{"formula": "ordered Hf0.25Zr0.25Ti0.5S2", "sg": "Pmm2", "xc": "MACE-MPA-0+D3(BJ) (machine-learned potential)", "remark": "without LO-TO splitting", "highest optical phonon frequency at Γ [1/cm]": 368}
{"formula": "Ta2S5", "sg": "Cmmm", "xc": "MACE-MPA-0 (machine-learned potential)", "remark": "without LO-TO splitting", "highest optical phonon frequency at Γ [1/cm]": 363}
{"formula": "AlSb", "sg": "Cmcm", "experiment": "AlSb (F-43m): highest zone-centre phonon = 319 cm⁻¹ (infrared reststrahlen reflectivity)", "xc": "DFT-PBEsol", "remark": "without LO-TO splitting", "highest optical phonon frequency at Γ [1/cm]": 253}
{"formula": "ZrN", "sg": "F-43m", "xc": "DFT-PBE", "remark": "without LO-TO splitting", "highest optical phonon frequency at Γ [1/cm]": 469}
{"formula": "hcp Ge", "sg": "P63/mmc", "experiment": "Ge (P63/mmc): highest zone-centre phonon = 299.4 cm⁻¹ (nanostructure, doped, polarised micro-Raman at room temperature)", "xc": "DFT-PBEsol", "remark": "without LO-TO splitting", "highest optical phonon frequency at Γ [1/cm]": 136}
{"formula": "In3GaAl2N6", "sg": "Cm", "xc": "MACE-MPA-0 (machine-learned potential)", "remark": "without LO-TO splitting", "highest optical phonon frequency at Γ [1/cm]": 698}
{"formula": "ordered Zr0.5Ti0.5O2", "sg": "Cmmm", "case": "uniaxial strain ε = +0.75% along [001]", "experiment": "unstrained Zr0.5Ti0.5O2 (zirconium titanate, Zr/Ti disordered, Pbcn): highest zone-centre phonon = 790 cm⁻¹ (powder, Raman spectroscopy)", "xc": "rigid-ion Morse (force field)", "remark": "without LO-TO splitting", "highest optical phonon frequency at Γ [1/cm]": 908}
{"formula": "Ta5V2C6Si", "sg": "R3m", "xc": "PET-OMat-S (machine-learned potential)", "remark": "without LO-TO splitting", "highest optical phonon frequency at Γ [1/cm]": 665}
{"formula": "FeSi-type CoSi", "case": "under +1.5% shear between [001] and [110]", "experiment": "unstrained CoSi (B20 cubic, P213): highest zone-centre phonon = 423.4 cm⁻¹ (single crystal, 40 K, inelastic neutron scattering)", "xc": "MACE-MPA-0+D3(BJ) (machine-learned potential)", "remark": "without LO-TO splitting", "highest optical phonon frequency at Γ [1/cm]": 445}
{"formula": "ordered Zr0.5Hf0.5O2", "sg": "P2_1/c", "case": "uniaxial strain ε = -0.75% along [001]", "xc": "MACE-MPA-0+D3(BJ) (machine-learned potential)", "remark": "without LO-TO splitting", "highest optical phonon frequency at Γ [1/cm]": 755}
{"formula": "In6N2As3Sb", "sg": "P3m1", "xc": "PET-MAD-S 1.6 (machine-learned potential)", "remark": "without LO-TO splitting", "highest optical phonon frequency at Γ [1/cm]": 524}
{"formula": "YCd4SbO4", "sg": "P4/mmm", "case": "at p = 5 GPa", "xc": "PET-OMAD-S (machine-learned potential)", "remark": "without LO-TO splitting", "highest optical phonon frequency at Γ [1/cm]": 460}